DFT results

When CaB3O3(OH)5·4H2O (P21/c) is calculated with r2SCANh, the G_iso is 13.5 GPa, the isotropic Young's modulus is 35.1 GPa, the ν_iso is 0.302, the C11 is 56.0 GPa, the C12 is 15.1 GPa and the C13 is 20.5 GPa.

In the lab, PbTe (Fm-3m) shows a longitudinal speed of sound of 2910 m/s (rock-salt, ultrasonic), a transverse speed of sound of 1600 m/s (NaCl type) and a Debye temperature of 130 K (calorimetric, average over 20-260 K). We ran r2SCAN+rVV10 on rocksalt lead telluride and found that its longitudinal acoustic velocity (vL) is 3.16 km s⁻¹, its shear wave velocity is 1.84 km s⁻¹ and its θD is 178 K.

We ran HSEsol on rocksalt strontium telluride (No. 225) and found that its G_iso is 22.9 GPa, its isotropic Young's modulus is 56.8 GPa, its ν_iso is 0.241, its C11 is 87.4 GPa, its C12 is 11.1 GPa and its C13 is 11.1 GPa.

Experiment gives AgGaS2 (I-42d) an electronic permittivity of 5.7 (optical reflectivity). We ran PBE+D3 on chalcopyrite silver gallium sulfide (No. 122) and found that its optical permittivity ε_opt is 7.22.

When Cs5P5Se12 (P-4) is measured, the volume is 33.46 Å³/atom (292 K, diffraction). When Cs5P5Se12 (No. 81) is calculated with r²SCAN, the mean atomic volume is 34.9 Å³ per atom.

We ran BEEF-vdW on chromium aluminum carbide MAX phase and found that its mean atomic volume is 11.2 Å³ per atom.

As measured, KBH4 (Fm-3m) has a formation enthalpy of -227.4 kJ/mol (298 K). When KBH4 (P42/nmc) is calculated with r²SCAN, the ΔHf is -0.46 eV atom⁻¹.

Experimentally, HfSi (Pnma) has a formation enthalpy of -34 kcal/mol (298 K, listed as formation energy). When FeB-type HfSi (Pnma) is calculated with HSE06+D3, the ΔHf is -1.02 eV atom⁻¹.

Experiment gives BiMnO3 (C2/c) a highest zone-centre phonon of 635 cm⁻¹ (monoclinic distorted perovskite, single crystal, 300 K, Raman). When bismuth manganite (BiMnO3) (No. 15) is calculated with optB88-vdW (remark: without LO-TO splitting), the ω_max(Γ) is 516 cm-1.

When O'3-sodium nickel oxide (No. 12) is calculated with rev-vdW-DF2, the C33 is 195 GPa, the C44 is 67.6 GPa and the C66 is 79.9 GPa.

As measured, CdP2 (P43212) has a refractive index of 3.422 (single crystal, at 632.8 nm, in the basal plane, 293 K). When tetragonal cadmium diphosphide (geometry optimized with r2SCAN) is calculated with r2SCAN with spin-orbit coupling, by independent particles and with the shift to HSE06's gap, at 589 nm, the index of refraction (n) is 3.29 and the birefringence is 0.0986.

Experimentally, InP (F-43m) has a formation enthalpy of -75 kJ/mol, or -0.39 eV/atom (298 K, thermochemical tables). We ran revPBE+D3 on zincblende indium phosphide (No. 216) and found that its ΔHf is -0.15 eV atom⁻¹.

We ran r2SCAN+D4 on kyawthuite (BiSbO4) (C2/c) (remark: the highest of several in any direction) and found that its longitudinal-optical (LO) phonon frequency at the Brillouin zone center is 756 cm-1.

In experiments on BiAgP2S6 (P-1), a = 6.383, b = 7.144, c = 9.537 Å (single crystal, 298 K, single-crystal X-ray diffraction, on the paper's own axes). We ran PBE0 on BiAgP2S6 (No. 2) (remark: it relaxed far from the starting structure) and found that its a-axis lattice constant is 6.465 angstrom, its lattice parameter b is 7.556 angstrom, its unit cell dimension c is 9.975 angstrom, its interaxial angle alpha is 95.91 °, its β angle is 89.43 ° and its unit cell angle ∠(a, b) is 97.01 °.

When B33 PtZr is calculated with PBE0, the a-axis lattice constant is 3.377 angstrom, the lattice parameter b is 10.423 angstrom and the unit cell dimension c is 4.309 angstrom.

We ran B3LYP on spinel V2FeO4 and found that its C33 is 232 GPa, its C44 is 84.8 GPa and its C66 is 84.8 GPa.

Measurements on YTe3 (Cmcm) find a Debye temperature of 184 K (in the charge-density-wave state, from the low-temperature heat capacity, on a single crystal). When yttrium tritelluride (YTe3) (No. 63) is calculated with r2SCANh, the θD is 190 K.

We ran B3LYP on perovskite sodium manganese trifluoride and found that its G_iso is 27.9 GPa, its isotropic Young's modulus is 73.0 GPa, its ν_iso is 0.307, its C11 is 116 GPa, its C12 is 41.3 GPa and its C13 is 49.8 GPa.

In experiments on LaH2 (Fm-3m), the formation enthalpy is -48.3 kcal/mol (298 K). We ran PET-OMATPES (a learned potential that was trained on r2SCAN), at its own relaxed structure and not DFT's on cubic lanthanum dihydride and found that its ΔHf is -0.75 eV atom⁻¹.

When LuVO4 (I41/amd) is measured, the volume is 12.80 Å³/atom (298 K, diffraction). We ran B3LYP on zircon-type lutetium orthovanadate and found that its mean atomic volume is 13.1 Å³ per atom.

When InTe (Fm-3m) is calculated with MS2 (remark: the same as its TO mode, since it is a metal in this method), the longitudinal-optical (LO) phonon frequency at the Brillouin zone center is 91.6 cm-1.

Measurements on KV2O13I3 (Ima2) find a volume of 15.30 Å³/atom (293 K, diffraction). We ran r2SCAN+rVV10 on KV2O13I3 (No. 46) and found that its mean atomic volume is 14.6 Å³ per atom.

When Ba3ZnSb2O9 (P63/mmc) is calculated with HSEsol, the calculated bandgap energy is 4.41 eV.

When GaF3 (R-3c) is measured, the band gap is 9.6 eV (rhombohedral). We ran LDA on alpha-gallium fluoride and found that its calculated bandgap energy is 5.36 eV.